hybrid DFT (HSE06) run on ordered Zr0.25Ti0.75S2, sheet finished: calculated minimum vertical band gap = 1.044 eV
PBE0@PBE run on fluorite-type MgF2, uniaxially strained by -3% along [110] finished: calculated VBM–CBM gap = 9.2 eV; vs expt.: unstrained MgF2 (P42/mnm): band gap = 12.4 eV (reflectance)
DFT (PBEsol) run on Sn2AgAu5 (#38), at p = 5 GPa finished: lattice constant a = 4.923 Å, unit cell dimension b = 5.801 Å, c-axis lattice parameter = 9.976 Å, mass density = 15.50 g cm⁻³, mean nearest-neighbour (NN) spacing = 2.859 Å, average distance from the Au site to its 12 nearest neighbors = 2.931 Å
SevenNet-0+D3(BJ) (machine-learned potential) run on TiNiSi (F-43m) finished: E_f = -0.7 eV atom⁻¹
DFT (PBEsol) run on NaLaZr2O6 (I-42m) (remark: doubtful: it includes the strain energy of another functional's geometry) finished: energy relative to the Imm2 phase = 14.44 meV per atom
DFT (PBEsol) run on Ga2PN (#115), P222-ordered finished: average volume per atom = 15 Å3/atom
DFT (r2SCAN) run on ordered In0.75Al0.25P (#215), biaxial ε∥ = +2.4%, (001) plane finished: static dielectric constant = 12
DFT (PBEsol) run on Ni2Pd2GeSi3 (#6), biaxial ε∥ = -0.75%, (001) plane finished: lattice constant a = 5.368 Å, unit cell dimension b = 3.381 Å, c-axis lattice parameter = 5.939 Å, mass density = 7.505 g cm⁻³, mean nearest-neighbour (NN) spacing = 2.342 Å, shortest Ge nearest-neighbour distance = 2.327 Å
DFT (PBEsol) run on VNbK6Se8 (#146) finished: average volume per atom = 31 Å3/atom
r2SCAN+rVV10 run on RePt2SnS8 (#8) finished: N(E) within ~0.4 eV of EF = 0.192 states/eV per atom, spin polarisation in the vicinity of the Fermi level = 3.70 %, maximum local spin moment = 1.580 Bohr magnetons
GLLB-SC run on SnGe3Se2S2 (#6), biaxial ε∥ = +3%, (001) plane finished: calculated VBM–CBM gap = 1.8 eV
PBE+D3(BJ) run on ordered Ge0.5Si0.5O2 (#14) (remark: doubtful: it includes the strain energy of another functional's geometry) finished: ΔE relative to the Pmn21 configuration = -10.60 meV per atom
DFT (r2SCAN) run on MoZrSe3Te (#156), biaxial ε∥ = -1.6%, (0001) plane finished: N(E) within ~0.2 eV of EF = 0.381 states/eV per atom
revPBE run on GeSb2SeTe3, sheet finished: calculated minimum vertical band gap = 0.546 eV
DFT (PBEsol) run on β-Sn3N4 (P63/m) (remark: doubtful: the gap is so narrow that the bands may be crossed or inverted) finished: calculated VBM–CBM gap = 0.1 eV; vs expt.: Sn3N4 (γ, spinel, Fd-3m): band gap = 1.6 eV (direct, approximate)
DFT (PBE) run on Pb2ZnS2Se (P3m1) finished: average volume per atom = 25 Å3/atom
DFT (PBE) run on WTeO6 (#99) (remark: doubtful) finished: directional harmonic mean hole mass ⟨1/mh*⟩⁻¹ = 1.413 m₀
DFT (PBEsol) run on CaTaFe4 (F-43m), +3% biaxial strain in the (001) plane, other dimensions held (remark: doubtful) finished: strain energy = 22.66 meV per atom
HSE06@PBE run on ordered SnS0.5Se0.5, sheet, +2.4% uniaxial strain along the shortest lattice vector, other dimensions fixed finished: calculated VBM–CBM gap = 1.2 eV
PET-OMAD-S (machine-learned potential) run on Ti2ZrN3 (#164), uniaxially strained by +1.5% along [0001] finished: average volume per atom = 10 Å3/atom
rev-vdW-DF2 run on InB2N3 (#12) finished: average volume per atom = 11 Å3/atom
PBE+D3(BJ) run on ReNbS2Se2 (#160), at p = 3 GPa finished: volumetric strain = -4.500 %
DFT (PBEsol) run on ordered TiSi0.5Ge0.5 (#187), biaxial ε∥ = -1.6%, (0001) plane finished: average band velocity magnitude at EF = 2.852 10⁵ m/s, strain energy = 2.866 meV per atom, average in-plane stress (tensile positive) = -1.304 GPa
hybrid DFT (HSE06) run on GaIn3Te2Se2 (#5), uniaxially strained by -2.4% along [001] finished: calculated minimum vertical band gap = 0.792 eV